Calculated properties

We ran DFT (r2SCAN) on rhombohedral Al3Rh3Ni (#148) and found that its volume is 12.9 Å³ per atom.
We ran DFT (r2SCAN) on tetragonal AlGa2Co4Mn (#123) and found that its volume is 11.6 Å³ per atom.
We ran DFT (r2SCAN) on monoclinic RuV3Ba2As4 (#12) and found that its volume is 21.8 Å³ per atom.
We ran DFT (r2SCAN) on triclinic W2Ca2SrBa3O12 (#1) and found that its volume is 14.6 Å³ per atom.
When monoclinic IF (#15) is calculated with DFT (r2SCAN), the volume is 28.8 Å³ per atom.
When trigonal PbAg2S2 (#164) is calculated with hybrid DFT (HSE06), the volume is 22.4 Å³ per atom.
We ran r²SCAN+rVV10 on triclinic NaH2BS3O12 (#1) and found that its volume is 11.4 Å³ per atom.
We ran DFT (r2SCAN) on orthorhombic Ca2GeO4 (#64) and found that its volume is 11.6 Å³ per atom. Experiment gives Ca2GeO4 (Pnma) a volume of 14.46 Å³/atom (295 K, diffraction).
When MnFeP2 (P21/m) is calculated with DFT (r2SCAN), the volume is 11.8 Å³ per atom.
When monoclinic Ga2Rb2SeS3 (#8) is calculated with r²SCAN+rVV10, the volume is 28.6 Å³ per atom.
When tetragonal TiCaO3 (#140) is calculated with DFT (r2SCAN), the volume is 11.2 Å³ per atom. Experimentally, it has a volume of 11.76 Å³/atom (298 K, diffraction).
When cubic PbCe3B (#221) is calculated with DFT (r2SCAN), the volume is 27.6 Å³ per atom.
When trigonal Mn3Ta3C (#162) is calculated with DFT (r2SCAN), the volume is 15.5 Å³ per atom.
When double perovskite NbScCa2O6 is calculated with DFT (r2SCAN), the volume is 12.2 Å³ per atom.
We ran DFT (r2SCAN) on hexagonal RhYB (#187) and found that its volume is 16.3 Å³ per atom.
We ran DFT (r2SCAN) on monoclinic Lu5La3O12 (#6) and found that its volume is 14.2 Å³ per atom.
We ran DFT (r2SCAN) on cubic Y3GdS3 (#221) and found that its volume is 23.8 Å³ per atom.
When monoclinic Mn3VB4 (#6) is calculated with DFT (r2SCAN), the volume is 8.6 Å³ per atom.
When orthorhombic IrGe (#62) is calculated with DFT (r2SCAN), the volume is 15.6 Å³ per atom. When it is measured, the volume is 15.37 Å³/atom (diffraction).
We ran r²SCAN+D3 on rhombohedral Nb2TaS6 (#166) and found that its volume is 19.4 Å³ per atom.
When monoclinic Ga4BaTe5 (#12) is calculated with r²SCAN+rVV10, the volume is 35.2 Å³ per atom.
We ran r²SCAN+rVV10 on monoclinic TlRbTe (#11) and found that its volume is 39.9 Å³ per atom.
We ran DFT-PBE on hexagonal Fe6Si2P (#189) and found that its volume is 11.4 Å³ per atom.
We ran r²SCAN+rVV10 on cubic PaTlS3 (#221) and found that its volume is 28.4 Å³ per atom.